With HSE, we obtain for the AgZnInTe3 (010) surface [Cm, monoclinic] (8.9 Å film) a calculated smallest direct gap of 2.035 eV.
Calculations on a freestanding sheet of Ge2Si10H3 (with Cl for the outermost H) with sX-LDA yield a calculated smallest direct gap of 1.269 eV.
With AM05, we obtain for the Ca2PN3 (001) surface [Cmce, orthorhombic] (11.2 Å film) a calculated smallest direct gap of 2.772 eV.
Calculations on the (001) surface of BaCaSn [Pnma] (19.1 Å film) with HSE yield a calculated smallest direct gap of 0.711 eV.
With SCAN, we obtain for the (10-11) surface of Ge5Si [P-62m] (8.8 Å film, hydrogen-capped) a calculated smallest direct gap of 1.682 eV.
Calculations on the HgIn4As4Se (11-20) surface [R3m, rhombohedral] (8.6 Å film) with GGA-PBEsol yield a calculated smallest direct gap of 0.829 eV.
Calculations on the Zn2CdTe3 (100) surface [Cmc21, orthorhombic] (13.1 Å film) with GGA-PBEsol yield a calculated smallest direct gap of 1.699 eV.
Calculations on the PbHfO3 (110) surface [C2/m, monoclinic] (14.9 Å film) with HSE yield a calculated smallest direct gap of 3.717 eV. As measured, bulk PbHfO3 (perovskite, Pbam) has a band gap of 3.4 eV (optical measurement).
Calculations on the CaZnAs (010) surface [C2/m, monoclinic] (8.4 Å film) with r²SCAN yield a calculated smallest direct gap of 0.892 eV.
With HSE06+D3(BJ), we obtain for a sheet of BiSF [Pnma] (1 layer) a calculated smallest direct gap of 2.957 eV.
Calculations on the ordered PbSnS1.5Se0.5 (10-10) surface [R-3m, rhombohedral] (4.8 Å film) with r²SCAN (remark: doubtful) yield a calculated smallest direct gap of 0.563 eV.
Calculations on Zn4O3S [I-42m, tetragonal] with HSE yield a calculated smallest direct gap of 2.335 eV.
Calculations on the ordered Al0.8Ga0.2P0.6As0.4 (010) surface [Cm, monoclinic] (5.9 Å film) with r²SCAN yield a calculated smallest direct gap of 0.892 eV.
With r²SCAN, we obtain for Ba2Ta2O7 [C2/m, monoclinic] a calculated smallest direct gap of 4.732 eV.
With N12-SX, we obtain for the BaGaAl (100) surface [P4/nmm, tetragonal] (4.4 Å film) a calculated smallest direct gap of 0.503 eV.
With GGA-PBEsol, we obtain for the RbScGeBr6 (11-20) surface [P312, trigonal] (14.0 Å film) a calculated smallest direct gap of 2.720 eV.
Calculations on Al2SiS [I-42d, tetragonal] with DFT-LDA yield a calculated smallest direct gap of 1.444 eV.
Calculations on the In2S2Se (001) surface [C2/c, monoclinic] (14.9 Å film) with HSE yield a calculated smallest direct gap of 1.601 eV.
With optPBE-vdW, we obtain for CsAgTeCl6 [P312, trigonal] a calculated smallest direct gap of 2.446 eV.
With HISS, we obtain for the Pb2SnSSe2 (11-20) surface [P-3m1, trigonal] (4.2 Å film) a calculated smallest direct gap of 2.195 eV.
With DFT-LDA, we obtain for the MgZn2Te3 (010) surface [Cc, monoclinic] (6.6 Å film) a calculated smallest direct gap of 1.948 eV.
With r²SCAN, we obtain for the (100) surface of Pb4SSe3 [P21/m] (8.6 Å film) a calculated smallest direct gap of 1.525 eV.
Calculations on the K2CdSnS4 (100) surface [I-4, tetragonal] (14.5 Å film) with HSE yield a calculated smallest direct gap of 2.877 eV.
Calculations on the ordered Cs0.5Na0.5CdSb (11-20) surface [P-3m1, trigonal] (7.3 Å film) with r2SCAN+D3(BJ)-ATM yield a calculated smallest direct gap of 0.300 eV.